First-principles data

| Compound | Space group | Case | Theory | Remark | Volume [A^3/atom] | measured |
|---|---|---|---|---|---|---|
| monoclinic Sc$_3$CuPt | P2/c | (2+2) SL | DFT-HSE06 | - | 20 | - |
| monoclinic ZrNbMo$_2$SiGe | Pm | (1+1) SL | HISS | - | 16 | - |
| In4PN2Sb | I-4 | - | MACE-MPA-0 (machine-learned potential) | - | 22 | - |
| Co2Ni2SnSi | Pmc21 | 1 + 1 superlattice | DFT-PBEsol | - | 12 | - |
| monoclinic Cd$_3$S$_2$Se | Cc | - | DFT-PBEsol | doubtful: two programs disagree under PBEsol | 26 | - |
| orthorhombic CaIrO$_3$ | Cmcm | - | HSEsol | - | 11 | volume = 11.34 Å³/atom (diffraction) |
| tetragonal ordered Ta$_{0.5}$Nb$_{0.5}$Au$_4$Ag | P4/mmm | (2+2) SL | DFT-PBEsol | - | 17 | - |
| orthorhombic In$_3$Ga$_3$P$_4$As$_2$ | C222 | (2+2) SL | DFT-r2SCAN | - | 24 | - |
| Hf2CoSb | P21/m | - | PET-OMat-S (machine-learned potential) | - | 19 | - |
| monoclinic BaPt$_2$BiSb | P2$_1$/m | - | DFT-r2SCAN | - | 25 | - |
| Sc4FeCo | I422 | - | HISS | - | 19 | - |
| trigonal CoNiIr$_4$Si$_4$ | P$\bar{3}$m1 | (1+1) SL | MACE-MPA-0 (machine-learned potential) | - | 14 | - |